First-principles data

Q: What does DFT (PBEsol) give for CoPtPdNi in I-4m2?
A: The a-axis length is 3.761 Å, the c-axis lattice parameter is 7.220 Å, the mass per unit volume is 13.63 g/cm3, the average nearest-neighbor distance is 2.606 Å and the separation of the closest pair of atoms is 2.606 Å.

Task: estimate the DFT (PBEsol) result for Lu incorporated on the Dy sublattice in DyCu4In in F-43m (1 in every 4 substituted).
Answer: a-axis length 7.114 Å, average of the 16 shortest interatomic distances from the doping site 2.967 Å and ΔV_atom/V_atom -0.608 %

Task: estimate the r2SCAN meta-GGA result for Cu incorporated on the Pd sublattice (site 2 of 2) in NaPd3Ge2 in Imma (1 in every 18 substituted).
Answer: a-axis length 7.282 Å, lattice parameter b 10.02 Å, c-axis lattice parameter 5.782 Å, average of the 4 shortest interatomic distances from the doping site 2.493 Å and ΔV_atom/V_atom -0.366 %

Task: estimate the DFT (PBEsol) result for a (101) thin film of VPd3Cu2 (~13 Å thick ({301} of the parent tetragonal lattice)).
Answer: a-axis length 2.729 Å, lattice parameter b 11.00 Å, average nearest-neighbor distance 2.558 Å and thickness between the outermost atoms 12.23 Å

Q: What does HSE06+D3 give for Ga4TeSe2S in P2/m?
A: The a-axis length is 6.552 Å, the lattice parameter b is 3.800 Å, the c-axis lattice parameter is 16.45 Å, the mass per unit volume is 4.835 g/cm3, the average nearest-neighbor distance is 2.438 Å and the lattice parameter β (conventional cell) is 90.74 °.

Q: What does r2SCAN meta-GGA give for Rh4InSn6 in I-42m?
A: The a-axis length is 6.897 Å, the c-axis lattice parameter is 9.736 Å, the mass per unit volume is 8.882 g/cm3, the average nearest-neighbor distance is 2.646 Å and the separation of the closest pair of atoms is 2.589 Å.

Q: What does HSE06 hybrid DFT give for P incorporated on the Al sublattice in α-alumina (1 in every 16 substituted)?
A: The a-axis length is 4.763 Å, the c-axis lattice parameter is 13.22 Å, the average of the 6 shortest interatomic distances from the doping site is 2.084 Å and the ΔV_atom/V_atom is 2.244 %.

Task: estimate the r2SCAN meta-GGA result for Ge substituting for Sb in Cs3SbTe3 in R3m (1 in 4).
Answer: a-axis length 12.22 Å, c-axis lattice parameter 7.824 Å, average of the 3 shortest interatomic distances from the doping site 2.613 Å and ΔV_atom/V_atom -0.672 %

Q: What does r2SCAN meta-GGA give for HgZn3S3Te in Cm?
A: The a-axis length is 15.05 Å, the lattice parameter b is 3.991 Å and the c-axis lattice parameter is 6.933 Å.

Q: What does r2SCAN meta-GGA give for Y8CuAs3Te4 in R-3m?
A: The a-axis length is 8.405 Å and the c-axis lattice parameter is 21.12 Å.

Q: What does r2SCAN meta-GGA give for Cu4Zn3 in I4/mmm?
A: The a-axis length is 2.962 Å and the c-axis lattice parameter is 19.74 Å.

Task: estimate the r2SCAN meta-GGA result for Zr incorporated on the Sb sublattice in famatinite Cu3SbS4 (1 in every 4 substituted).
Answer: a-axis length 5.367 Å, c-axis lattice parameter 10.74 Å, average of the 4 shortest interatomic distances from the doping site 2.434 Å and ΔV_atom/V_atom -0.177 %

Q: What does r2SCAN meta-GGA give for As incorporated on the N sublattice in pyrite-type GeN2 (1 in every 16 substituted)?
A: The a-axis length is 4.809 Å, the ⟨dNN⟩ at the dopant site is 1.777 Å and the ΔV_atom/V_atom is 8.294 %.

Task: estimate the r2SCAN meta-GGA result for Mg3La3PdAu2 in P-62m.
Answer: a-axis length 7.854 Å, c-axis lattice parameter 4.218 Å, mass per unit volume 7.296 g/cm3, average nearest-neighbor distance 2.980 Å and separation of the closest pair of atoms 2.777 Å

Task: estimate the r2SCAN meta-GGA result for Si incorporated on the Ga sublattice in TiNb6Ga in Amm2 (1 in every 4 substituted).
Answer: a-axis length 3.387 Å, lattice parameter b 9.060 Å, c-axis lattice parameter 9.117 Å, average of the 14 shortest interatomic distances from the doping site 3.004 Å and ΔV_atom/V_atom -0.351 %

Task: estimate the rVV10 result for Zr2Pd3Te10 in P-1.
Answer: a-axis length 4.061 Å, lattice parameter b 9.038 Å and c-axis lattice parameter 12.30 Å

Task: estimate the r2SCAN meta-GGA result for S incorporated on the Te sublattice in MgPd7Te2 in Fmmm (1 in every 6 substituted).
Answer: a-axis length 5.688 Å, lattice parameter b 5.689 Å, c-axis lattice parameter 21.65 Å, average of the 8 shortest interatomic distances from the doping site 2.540 Å and ΔV_atom/V_atom -2.008 %

Q: What does r2SCAN meta-GGA give for CoNiCu3 in Cm?
A: The a-axis length is 4.304 Å, the lattice parameter b is 2.487 Å, the c-axis lattice parameter is 10.48 Å, the mass per unit volume is 9.208 g/cm3, the average nearest-neighbor distance is 2.485 Å and the avg. distance from Ni to its 12 NNs is 2.491 Å.

Task: estimate the r2SCAN meta-GGA result for Sn incorporated on the Ga sublattice (site 2 of 2) in GaAl3As4 in P3m1 (Sn doping level: 25%).
Answer: a-axis length 4.014 Å, c-axis lattice parameter 26.80 Å, average of the 4 shortest interatomic distances from the doping site 2.731 Å and ΔV_atom/V_atom 2.271 %

Q: What does r2SCAN meta-GGA give for zirconium titanate (ZrTiO4) in I41md?
A: The a-axis length is 6.696 Å and the c-axis lattice parameter is 6.219 Å.

Q: What does r2SCAN meta-GGA give for Mo incorporated on the Mn sublattice in ZrMnGe2 in P4/nmm (1 in every 8 substituted) (remark: doubtful)?
A: The a-axis length is 3.799 Å, the c-axis lattice parameter is 9.599 Å and the average of the 8 shortest interatomic distances from the doping site is 2.628 Å.

Q: What does DFT (PBEsol) give for Mo incorporated on the W sublattice (site 2 of 2) in CuBiW2O8 in P1 (1 in every 8 substituted)?
A: The a-axis length is 5.002 Å, the lattice parameter b is 6.015 Å, the c-axis lattice parameter is 6.175 Å, the average of the 6 shortest interatomic distances from the doping site is 1.960 Å and the ΔV_atom/V_atom is -0.149 %.

Q: What does HSE06 hybrid DFT give for Se substituting for Mg in MgCu2SiS4 in Pmn21 (1 in 4)?
A: The a-axis length is 7.764 Å, the lattice parameter b is 6.373 Å, the c-axis lattice parameter is 6.227 Å, the average of the 4 shortest interatomic distances from the doping site is 2.661 Å and the ΔV_atom/V_atom is 1.492 %.

Task: estimate the r2SCAN meta-GGA result for Se incorporated on the S sublattice (next to 3 Hf and 3 Zr) in HfZr3C2S2 in P3m1 (1 in every 8 substituted).
Answer: a-axis length 3.421 Å, c-axis lattice parameter 12.20 Å, average of the 6 shortest interatomic distances from the doping site 2.727 Å and ΔV_atom/V_atom 0.851 %

Q: What does r2SCAN meta-GGA give for RbAgC2 in P4/mmm?
A: The a-axis length is 4.499 Å, the c-axis lattice parameter is 5.290 Å, the mass per unit volume is 3.372 g/cm3, the average nearest-neighbor distance is 1.937 Å and the avg. distance from Rb to its 8 NNs is 3.241 Å.

Q: What does HSE06 hybrid DFT give for Pb4Cd3SnSe8 in Pm?
A: The a-axis length is 8.444 Å, the lattice parameter b is 4.209 Å and the c-axis lattice parameter is 12.13 Å.

Q: What does r2SCAN meta-GGA give for C incorporated on the O sublattice (site 1 of 2) in trirutile Ta2VO6 (1 in every 24 substituted) (remark: not the ground state)?
A: The a-axis length is 4.747 Å, the c-axis lattice parameter is 9.158 Å, the average of the 3 shortest interatomic distances from the doping site is 1.961 Å and the ΔV_atom/V_atom is -0.478 %.

Task: estimate the DFT (PBEsol) result for La incorporated on the Ce sublattice in CeIr2Sn2 in Cmme (1 in every 6 substituted).
Answer: a-axis length 6.216 Å, lattice parameter b 6.223 Å, c-axis lattice parameter 10.88 Å, average of the 16 shortest interatomic distances from the doping site 3.438 Å and ΔV_atom/V_atom 0.428 %

Q: What does r2SCAN meta-GGA give for Cs2MgH4 in I4/mmm?
A: The a-axis length is 4.293 Å and the c-axis lattice parameter is 14.85 Å.
Experiment gives it a = 4.326, c = 14.76 Å (X-ray and neutron powder diffraction at ambient conditions).

Q: What does r2SCAN meta-GGA give for Al incorporated on the Ge sublattice (site 7 of 7) in Ge7Si in Pm (1 in every 28 substituted)?
A: The a-axis length is 6.585 Å, the lattice parameter b is 3.962 Å, the c-axis lattice parameter is 6.893 Å, the average of the 4 shortest interatomic distances from the doping site is 2.454 Å and the ΔV_atom/V_atom is 0.323 %.

Task: estimate the r2SCAN meta-GGA result for In incorporated on the Al sublattice (next to 4 Sb) in GaAl2PSb2 in P3m1 (1 in every 18 substituted).
Answer: a-axis length 4.219 Å, c-axis lattice parameter 10.33 Å, average of the 4 shortest interatomic distances from the doping site 2.753 Å and ΔV_atom/V_atom 0.733 %

Q: What does r2SCAN meta-GGA give for I incorporated on the Te sublattice in LaAgSeTe in P21/c (1 in every 8 substituted)?
A: The a-axis length is 6.816 Å, the lattice parameter b is 8.022 Å, the c-axis lattice parameter is 8.022 Å, the average of the 3 shortest interatomic distances from the doping site is 3.034 Å and the ΔV_atom/V_atom is 0.806 %.